## NbSi5Mo2Ru4 (I4/mmm)
PET-OMAD-S (machine-learned potential) results
V/N: 13 Å³ per atom

## CdO (R3m)
r2SCAN results
V/N: 16 Å³ per atom
measured: CdO (Fm-3m): volume 12.94 Å³/atom (diffraction)

## LaAu2ZnSi (I-4m2)
r²SCAN+SOC results
V/N: 20 Å³ per atom

## Nb3Te (Pm-3n)
PBEsol results
V/N: 18 Å³ per atom